Calculated properties

Compound; Space group; System; Theory; Remark; Result; measured
AgP2; P2_1/c; -; DFT-PBEsol; -; average volume per atom 18.3 Å³ per atom; volume = 18.76 Å³/atom (diffraction)
SnO2(100) surface; I-4; 10.0-Å-thick slab; HSE06@PBE; -; computed lowest direct bandgap 3.391 eV; bulk SnO2 (rutile, P42/mnm): band gap = 3.8 eV (powder, UV-vis-NIR diffuse reflectance)
RbLiS(100) surface; P4/nmm; 13.1-Å-thick slab; PET-MAD-S 1.6 (machine-learned potential); -; surface energy γ 0.42 J/m²; -
zinc-blende AlP; F-43m; neutral Al vacancy, 32-atom cell, P-rich; PET-OMat-S (machine-learned potential); -; ΔE_f 4.05 eV; -
RuNiGe2(100) surface; P2_1; 4.8-Å-thick slab; DFT-PBEsol; -; work function φ 4.57 eV; -
SnS2; Fd-3m; (001) surface, 5.2 Å film; DFT-PBEsol; -; ionization potential 5.91 eV; SnS2 (2H polytype, hexagonal layered, P-3m1): ionisation energy = 6.44 eV (single crystal, (001) face, 300 K, XPS valence band and secondary electron cut-off)
hexagonal GaN; -; substitutional Mg impurity at the Ga site, substituted fraction x = 1/18; DFT-PBEsol; -; energy of substitution 1.19 eV; -
CuPt-ordered Ga0.5Al0.5As; R3m; substitutional Sn impurity at the Al site, substituted fraction x = 1/7; DFT-PBEsol; -; "lattice parameter a 4.041 Å; lattice constant c 19.79 Å; average distance from the impurity site to the 4 nearest atoms 2.632 Å; change in average atomic volume 2.464 %"; -
R8 Si(10-10) surface; -; hydrogen-terminated film, 3.4 Å thick; DFT-PBE; -; surface energy referenced to the bulk and molecular H2 0.026 J/m²; -
ordered Zr0.5Ti0.5N(10-10) surface; R-3m; 4.5-Å-thick slab; DFT (LDA); -; mean density of states in a window of roughly ±0.2 eV centred on E_F 0.498 states/eV per atom; -
IrPtSi2(010) surface; Pmc2_1; 18.1-Å-thick slab; PET-OMat-S (machine-learned potential); -; surface energy γ 2.05 J/m²; -
ordered ScTa0.5Nb0.5O4; P2; -; DFT-PBE; doubtful: it includes the strain energy of another functional's geometry; alloy formation enthalpy from the P2/c parent compounds ScTaO4 and ScNbO4 -0.037 meV atom⁻¹; -
AuTlSe2(100) surface; I-4m2; 9.2-Å-thick slab; r2SCAN+rVV10; -; computed E_gap 0.00 eV; -
ordered Ta0.5Nb0.5Cr2; P6_3mc; -; DFT-PBE; -; mean density of states in a window of roughly ±0.4 eV centred on E_F 1.040 states/eV per atom; -
ordered Ta0.5Nb0.5N; Imm2; -; SevenNet-0 (machine-learned potential); -; bulk modulus B 329 GPa; -
Nb4V2C3N3; C2/m; -; DFT-PBEsol; -; "lattice parameter a 10.12 Å; b-axis lattice constant 3.075 Å; lattice constant c 8.660 Å; mass per unit volume 7.538 g/cc; mean nearest-neighbour distance 2.104 Å; conventional-cell β 115.6 deg"; -
ZrO2(100) surface; P4_2/nmc; 7.2-Å-thick slab; DFT-PBEsol; -; E_vac − E_CBM 2.45 eV; ZrO2 (phase not stated): electron affinity = 2.07 eV
2H beta-GaSe; -; 2D slab, 3-layer; MACE-MPA-0+D3(BJ) (machine-learned potential); -; energy of cleavage 0.34 J/m²; -
BaCuNiAs2(100) surface; I-4m2; 6.3-Å-thick slab; PET-OMat-S (machine-learned potential); -; surface energy γ 0.62 J/m²; -
ordered ZnSe0.25S0.75; P-43m; -; PW91; -; computed E_gap 1.71 eV; -
Pd3Ni; C2/c; -; MACE-MPA-0 (machine-learned potential); without LO-TO splitting; top zone-centre optical mode 228 cm^-1; -
ordered W0.25Mo0.75SeTe; P3m1; substitutional Bi impurity at the Te site (site 2 of 4), substituted fraction x = 1/12; r2SCAN+rVV10; doubtful: the moment doesn't fit the electron count, so bands are partly filled on this k-mesh; "net spin magnetic moment per cell 0.749 μ_B; maximum spin magnetic moment on a single atom 0.119 μ_B"; -
Ta3WMo2; Amm2; -; EAM (force field); -; bulk modulus B 235 GPa; -
CaV2As2; P-3m1; -; DFT-PBE; without LO-TO splitting; top zone-centre optical mode 324 cm^-1; -